Calculations on a neutral N vacancy (site 1 of 8) in Sn3GeSi2N8 (Pm) (28-atom cell) with DFT-PBEsol yield a mean outward shift of the defect site's first shell of neighbours of -0.053 Å and a largest shift of a host atom of 0.335 Å.
With DFT-PBE, we obtain for Te (Pm-3m) a density of states within about 0.4 eV of the Fermi level of 0.613 states/eV per atom, a shear modulus (Hill average) of 11.69 GPa, a Young's modulus (Hill average) of 32.56 GPa, an elastic constant C11 of 92.37 GPa, an elastic constant C12 of 29.42 GPa and an elastic constant C44 of 5.13 GPa. In experiments on Te (A8, P3121), the shear modulus is 16.7 GPa. In experiments on Te (hexagonal, P3121), the Young's modulus is 42 GPa.
With DFT-r2SCAN, we obtain for a (100)-oriented surface of InAl4P3As2 (Imm2, no. 44) (6.0 Å thin film) an electron affinity of 5.03 eV.
With DFT (LDA), we obtain for wurtzite AlAs (P63mc) a volume of 22.3 Å³ per atom. Experimentally, AlAs (F-43m) has a volume of 22.67 Å³/atom (diffraction).
Calculations on a (11-20)-oriented surface of CdZnO2 (R3m, no. 160) (10.1 Å thin film) with DFT-PBEsol yield a mean distance to the nearest neighbour of 1.974 Å, a distance between the film's outermost nuclei of 8.891 Å and a shortest distance between two atoms of 1.854 Å.
Calculations on Sc5InN6 (C2/m, no. 12) with vdW-DF-cx yield a formation energy of -1.99 eV per atom.
With DFT-PBEsol, we obtain for a neutral nitrogen vacancy (V(N)) (next to 6 Hf) in Hf2ZrCN2 (P3m1, no. 156) (24 atoms per supercell) a mean outward shift of the defect site's first shell of neighbours of 0.040 Å and a largest shift of a host atom of 0.043 Å.
With DFT-PBE, we obtain for a film with its surfaces parallel to the (11-20) planes of BiSb (thickness ~9 Å, Sn replacing the outermost Sb atoms) a mean distance to the nearest neighbour of 3.036 Å, a height between the outermost atoms of 7.472 Å and a distance from a replaced site to the nearest atom of the rest of the film of 3.038 Å.
With DFT-HSE06, we obtain for α-CdSO4 a calculated band gap of 5.00 eV.
Calculations on a (110)-oriented surface of ScNbGa2 (P4/mmm, no. 123) (4.1 Å thin film) with PW91 yield a density of states within about 0.2 eV of the Fermi level of 0.818 states/eV per atom.
With PET-OMat-S (machine-learned potential), we obtain for Si3Ge (P-4m2) a volume of 21.1 Å³ per atom.
With DFT-PBE, we obtain for In3Al3P2Sb4 (Cm, no. 8) a calculated band gap of 0.00 eV.